DFT results

formula & space group & system & functional & remark & result & expt. \\
\hline
K2WO4 & C2/m & - & r2SCAN & - & heat of formation -2.37 eV/atom & formation enthalpy -2.3417 eV/atom (monoclinic, 298 K) \\
YVB4 & Pbam & (010) surface & r2SCAN & - & electron work function 4.18 eV & - \\
Sc$_4$Se$_3$S & Cmmm & - & r2SCAN & - & superconducting gap variation across the Fermi surface (r2SCAN, SOC-corrected where applicable) 76 %; London magnetic penetration depth of the defect-free crystal (r2SCAN plus any SOC correction) 69 nm; intrinsic coherence length ξ$_0$ (r²SCAN, SOC-corrected where applicable) 205 nm; λ⟨ω²⟩ (r2SCAN, with any SOC correction) 191 meV²; logarithmic average phonon frequency ω$_{log}$ in r2SCAN, including any spin-orbit correction 15.3 meV; clean-limit depairing current density 10.4 MA/cm² & - \\
monazite-type YPO$_4$ & - & - & DD-r2SCANH with spin-orbit coupling & - & smallest vertical gap relative to the band gap E$_g$, both from DD-r2SCANH 0.01 eV & - \\
Rh$_3$Cu$_2$Sb & P-3m1 & - & r2SCAN & - & magnetization M 0.00 μ_B/atom & - \\
K$_4$ZnBi$_2$ & C222$_1$ & - & r2SCAN & - & cell volume per atom 41.0 A^3/atom & volume 40.82 Å³/atom (293 K, diffraction) \\
ZnGaAsS & R3m & - & HSE06 & with a line 81% as strong at 310 cm⁻¹ & position of the strongest IR peak (HSE06) 241 cm⁻¹ & - \\
orthorhombic GeS & - & - & HSE06+D3 & - & magnetization M 0.00 μ_B/atom & - \\
Fe$_5$Ir$_3$ & R-3m & - & r2SCAN+rVV10 & - & cell volume per atom 13.1 A^3/atom & - \\
Ca$_2$Si$_5$N$_8$ & Cc & - & derived from the Bethe-Salpeter equation (on r2SCAN's bands, from G0W0's gap), with any spin-orbit correction & - & spin-orbit-corrected transition energy of the lowest dipole-allowed exciton 5.55 eV & - \\
AgCd$_2$GaTe$_4$ & I-42m & temperature: 300 & PBEsol & - & PBEsol phonon thermal conductivity in the c direction at 300 K from the Boltzmann transport equation 2.77 W/(m·K) & - \\
AgIn$_2$AsS$_2$ & I-4m2 & - & HSE06 & - & calculated energy gap 0.80 eV & - \\
Cu$_2$HgSiTeS$_3$ & Cm & - & HSE06 & - & heat of formation -0.42 eV/atom & - \\
SrLaAlO$_4$ & Cmcm & - & HSE06 & - & calculated energy gap 4.67 eV & - \\
Fe$_4$Ni$_5$Zn & Pmmm & - & r2SCAN+DMFT at 600 K with a fixed double counting & - & relative change in ρ at one-tenth of the assumed scattering rate 5 %; DMFT-calculated S²/ρ in the PM phase at 600 K 0.0 μW/(cm K²); electronic contribution to the thermal conductivity of the paramagnetic phase at 600 K (DMFT) 15.3 W/(m·K) & - \\
AlGeTe & R-3m & - & HSE06 & - & calculated energy gap 1.28 eV & - \\